First-principles data

Calculations on tetragonal InB₂N₂P (I4̄m2, No. 119) with PBEsol yield a crystal density of 5.070 g/cm³, an average nearest-neighbour interatomic distance of 1.818 Å, a length of lattice vector a of 3.041 Å, a lattice parameter c of 13.84 Å and a mean distance d_avg of the 4 nearest atoms from the In site of 2.131 Å.

With PBEsol, we obtain for tetragonal GaBAs₂ (P4̄m2, No. 115) (biaxially strained by -2% in the (001) plane) (remark: without LO-TO splitting) a highest optical phonon frequency at Γ of 618 cm-1.

Calculations on NiAs-type PtSn (P63/mmc) (at 6 GPa) with PBEsol yield an average volume per atom of 19 Å^3/atom. Measurements on PtSn (P63/mmc) at ambient pressure find a volume of 19.78 Å³/atom (diffraction).

Calculations on tetragonal K₂PtBr₄ (P4/mmm, No. 123) with PBE0 yield a calculated E_g (direct) of 3.595 eV.

Calculations on lithium niobite (LiNbO₂) (biaxially strained by -0.75% in the (0001) plane) with GW (G0W0@PBE) yield a calculated E_g (direct) of 2.510 eV.

With PBEsol, we obtain for CsCl-type LuCd a B_0 of 70 GPa.

With PBEsol, we obtain for hexagonal RbAuTe (P6₃/mmc, No. 194) an E_f of -0.6 eV atom⁻¹.

With r2SCAN, we obtain for NbMoN2 (P63/mmc) an E_f of -0.9 eV atom⁻¹.

With PBEsol, we obtain for delafossite AgInO₂ (R3̄m, No. 166) (biaxially strained by -0.5% in the (0001) plane) a polycrystalline shear modulus in the Voigt-Reuss-Hill approximation of 31.54 GPa, a modulus of elasticity (Hill average) of 87.45 GPa, an elastic tensor component C11 of 176.9 GPa, an elastic tensor component C12 of 76.94 GPa and an elastic tensor component C13 of 92.28 GPa.

Calculations on tetragonal TiSiO₄ (I4̄m2, No. 119) (+1.2% axial strain in the [110] direction) with rigid-ion Morse (force field) yield an average volume per atom of 10 Å^3/atom.

Calculations on rhombohedral HfMg₂B₆ (R3̄m, No. 166) with r2SCAN (remark: doubtful: it includes the strain energy of another functional's geometry) yield an E_f of -0.4 eV atom⁻¹.

Calculations on tetragonal Ru₂CuAl (I4̄m2, No. 119) with PBEsol yield an E_f of -0.1 eV atom⁻¹.

With PBEsol, we obtain for tetragonal IrAgNiAl₃ (P4mm, No. 99) an intrinsic resistivity at 300 K of 10 uOhm cm.

With HSE06@PBE, we obtain for zinc-blende InP (at a pressure of 2 GPa) a calculated E_g (direct) of 1.523 eV. In the lab, InP (sphalerite, F-43m) at ambient pressure shows a band gap of 1.35 eV (at Γ).

With PET-OMAD-S (machine-learned potential), we obtain for cubic Cu₄BrCl₃ (P4̄3m, No. 215) an average volume per atom of 19 Å^3/atom.

Calculations on fluorite CdF₂ (Fm3̄m, No. 225) with r2SCAN yield an electron effective mass m* of 0.39 m₀. As measured, it has an electron mass of 0.4 m_e.

With PBEsol, we obtain for orthorhombic FeSeS (Pmn2₁, No. 31) a crystal density of 6.393 g/cm³, an average nearest-neighbour interatomic distance of 2.246 Å, an average bond length from S to its 4 closest atoms of 2.278 Å and an average bond length from Se to its 4 closest atoms of 2.342 Å.

With PET-OMat-S+D3(BJ) (machine-learned potential), we obtain for tetragonal CdZn₂SeTe₂ (I4̄m2, No. 119) a B_0 of 49 GPa.

With bond-order (force field), we obtain for ZB GaAs (+1.2% axial strain in the [110] direction) (remark: without LO-TO splitting) a highest optical phonon frequency at Γ of 304 cm-1. Experiment gives unstrained GaAs (F-43m) a highest zone-centre phonon of 267.5 cm⁻¹ (zone-centre TO phonon).

With r2SCAN, we obtain for cubic TaNb (Pm3̄m, No. 221) an intrinsic resistivity at 300 K of 16 uOhm cm. In the lab, Nb0.5Ta0.5 (alloy, Im-3m) shows a resistivity of 16.66 μΩ cm (300 K, drawn wire).

With PET-OMat-S (machine-learned potential), we obtain for tetragonal Ta₃HfC₄ (P4/mmm, No. 123) a polycrystalline shear modulus in the Voigt-Reuss-Hill approximation of 187.0 GPa, a modulus of elasticity (Hill average) of 461.8 GPa, an elastic tensor component C11 of 529.2 GPa, an elastic tensor component C12 of 217.0 GPa, an elastic tensor component C13 of 122.7 GPa and an elastic tensor component C33 of 628.9 GPa.

Calculations on SrMg2N2 (P-3m1) (+0.8% biaxial strain in the (0001) plane) with PBEsol yield an orientationally averaged effective hole mass (harmonic average) of 0.416 m₀, a polycrystalline shear modulus in the Voigt-Reuss-Hill approximation of 72.57 GPa, a modulus of elasticity (Hill average) of 173.3 GPa, an elastic tensor component C11 of 186.5 GPa and an elastic tensor component C12 of 46.02 GPa.

Calculations on InGaN2 (R3m) (+0.5% uniaxial strain along [0001]) with PBEsol yield a length of lattice vector a of 3.343 Å, a lattice parameter c of 16.61 Å, a crystal density of 6.588 g/cm³, an average nearest-neighbour interatomic distance of 1.995 Å, a shortest N nearest-neighbour distance of 1.926 Å and a maximum distance from N to its first-shell neighbors of 2.167 Å.

With LDA, we obtain for cubic Sr₄SO₃ (Pm3̄m, No. 221) an E_f of -2.8 eV atom⁻¹.